First-principles data

compound  symmetry  system  theory  remark  result  experiment
titanium monosilicide  Cmmm  -  GGA-PBEsol  without LO-TO splitting  maximum zone-center phonon frequency (no LO-TO splitting) 369 cm^-1  -
HfSi5C3Ge3  Pm  -  GGA-PBEsol  -  volume 15.2 Å3/atom  -
NbSi4TiV2  Pmmm  -2% (010) biaxial strain  PET-OMat-S (machine-learned potential)  -  energy relative to the unstrained structure 11.45 meV per atom; average in-plane stress (tensile positive) -6.836 GPa  -
O6Sr2TiZr  P4mm  -  GGA-PBEsol  -  calculated bandgap 2.01 eV  -
zinc-blende CdTe  F-43m  -  MACE-MPA-0 (machine-learned potential)  -  volume 36.8 Å3/atom  volume 34.01 Å³/atom (diffraction)
As4CsFe4K  Cmmm  -  MACE-MPA-0 (machine-learned potential)  -  lowest q = 0 optical phonon frequency ν_opt (minus sign if imaginary) 63.32 cm^-1  -
GeH3Zr  Cmcm  in the ZrPbH3 lattice  GGA-PBEsol  -  density of states within about 0.2 eV of the Fermi energy 0.209 states/eV per atom  -
BGaSb2  R3m  -  GGA-PBEsol  -  volume 23.0 Å3/atom  -
BiKO6Ti2  I-42m  -  HSE  -  calculated direct band gap 3.563 eV  K0.5Bi0.5TiO3 (alloy, P4mm): optical gap 3.01 eV (ceramic, direct-gap Tauc plot, UV-visible Tauc plot)
CoO6Sr2Te  I4/m  -  GGA-PBEsol  -  ΔE_f -1.95 eV/atom  -
AuLaSi3Sr  Amm2  -  GGA-PBEsol  doubtful: it includes the strain energy of another functional's geometry  ΔE_f -0.71 eV/atom  -
CuGaO2  Cmc21  +1.6% uniaxial strain along [001]  LDA  -  calculated bandgap 0.00 eV  unstrained CuGaO2 (phase not stated): optical gap 3.6 eV (direct absorption edge, at F and L points)
CoSi2Zr  Pmn2_1  -  GGA-PBE  -  ΔE_f -0.66 eV/atom  -
BiCl2CuS  Cmcm  uniaxial [010] strain of -3%  MACE-MPA-0 (machine-learned potential)  -  volume 22.5 Å3/atom  unstrained BiCl2CuS (Cmcm): volume 21.81 Å³/atom (diffraction)
manganese(II,III) oxide  Fdd2  uniaxial [001] strain of -2.4%  LAK  -  maximum site-projected spin moment 4.347 Bohr magnetons  unstrained Mn3O4 (hausmannite, I41/amd): ordered moment 3.05 μB (for Mn, 29 K, octahedral B site)
cubic rubidium lead bromide  Pm-3m  in the CsPbBr3 lattice  GGA-PBEsol  -  Voigt-Reuss-Hill Poisson ratio ν_VRH 0.331  -
CsCl-type MgSc  -  -  GGA-PBE  -  volume 23.2 Å3/atom  -
niobium nitride  Fm-3m  -  r²SCAN  -  volume 10.7 Å3/atom  volume 10.47 Å³/atom (diffraction)
HfN3Nb2  I4/mmm  -  GGA-PBEsol  -  length of lattice vector a 3.121 Å; cell length c 13.34 Å; density 10.38 g/cm³; average nearest-neighbor distance 2.172 Å; smallest first-neighbour distance of nitrogen 2.164 Å; longest N–neighbour distance in the first coordination sphere 2.340 Å  -
AlGa2InO6  R3  -3% (0001) biaxial strain  GGA-PBEsol  -  volume 9.8 Å3/atom  -
strontium titanate  R3m  -  LDA  -  calculated bandgap 1.88 eV  SrTiO3 (perovskite): band gap 3.2 eV (n-type anode, band-gap light photon energy)
arsenic  -  nanosheet  GGA-PBEsol  -  average in-plane Young's modulus of the sheet 54.60 N/m  -
AgGaSSe  -  nanosheet  r²SCAN  doubtful  work function 5.38 eV  -
lanthanum tantalate  P2/c  in the YTaO4 lattice  HSE06@PBE  -  calculated bandgap 5.90 eV  -